## orthorhombic Bi$_3$Ba$_2$ (Immm), (001)-plane biaxial strain: -2%
DFT-r2SCAN results
mean atomic volume: 38.1 A^3/atom
lab value: unstrained Bi3Ba2 (Immm): volume 38.43 Å³/atom (293 K, diffraction)

## Ba4Zn (I4/mmm)
DFT-PBEsol results
density: 4.335 g/cm³
average nearest-neighbor distance: 3.721 Å
unit-cell parameter a: 4.126 Å
c: 27.67 Å
average Ba-site bond length (first coordination sphere): 4.164 Å

## tetragonal InIr$_2$Ti (I4/mmm)
DFT-HSE06 results
calculated band-gap energy: 0.00 eV

## omega-phase Nb, uniaxial strain ∥ [1-100]: -1.5%
WC results
mean atomic volume: 17.8 A^3/atom
lab value: unstrained Nb (Im-3m): volume 18.56 Å³/atom (diffraction)

## tetragonal B$_3$As$_2$Sb (I-4m2), (001)-plane biaxial strain: +2%
DFT-r2SCAN results
unit-cell parameter a: 3.564 Å
c: 14.72 Å
density: 5.397 g/cm³
average nearest-neighbor distance: 2.144 Å
shortest bond length from As to its first coordination sphere: 2.123 Å
d$_{max}$ from As to its first coordination shell: 2.130 Å

## rhombohedral Al$_4$PAs$_2$Sb (R3m)
DFT-r2SCAN results
remark: doubtful
c-axis κ$_{lat}$ at 300 K: 25.68 W/mK

## MgZnZr6O2 (Fm-3m)
r2SCAN+rVV10 results
mean atomic volume: 17.6 A^3/atom

## tetragonal Ba$_5$Sb$_2$OTe (P4/mmm)
DFT-HSE06 results
mean atomic volume: 38.6 A^3/atom

## orthorhombic Pt$_3$ScLu$_2$Li$_3$Si$_3$ (Imm2)
DFT-HSE06 results
calculated band-gap energy: 1.35 eV

## Mo2S2SeTe (Cm), -1% biaxial strain in the (100) plane
r2SCAN+D3(BJ) results
lowest zone-centre optic mode frequency (negative when imaginary): 112.6 cm^-1

## monoclinic GaNaAs (C2/m), (001)-plane biaxial strain: -3%
PET-OMat-S (machine-learned potential) results
ΔE vs. the undeformed cell: 8.511 meV atom⁻¹
⟨σ$_∥$⟩ (tension positive): -1.947 GPa

## cubic AuCa$_2$Sb (Fm-3m), in the Ca$_2$AuBi lattice
B3LYP results
calculated band-gap energy: 0.91 eV

## rhombohedral Al$_2$Mo$_3$Nb$_3$ (R32), in the W$_3$Mo$_3$Al$_2$ lattice
DFT-r2SCAN results
basal-plane resistivity due to electron-phonon scattering at 300 K: 84.94 μΩ cm
c-axis ρ$_e$-ph at 300 K: 86.88 μΩ cm
electron-phonon mass enhancement parameter λ: 0.791
electron MFP at 300 K: 1.714 nm

## tetragonal Ru$_2$YGe$_2$ (I4/mmm), in the CaRu$_2$Ge$_2$ lattice
DFT-HSE06 results
calculated band-gap energy: 0.00 eV

## 4H-ZnS, +1% [0001] uniaxial strain, lateral dimensions fixed
DFT-HSE06 results
average nearest-neighbor distance: 2.360 Å
shortest bond length from Zn to its first coordination sphere: 2.359 Å
d$_{max}$ from Zn to its first coordination shell: 2.371 Å

## monoclinic In$_2$Li$_2$STe$_3$ (C2)
MACE-MPA-0 (machine-learned potential) results
mean atomic volume: 30.7 A^3/atom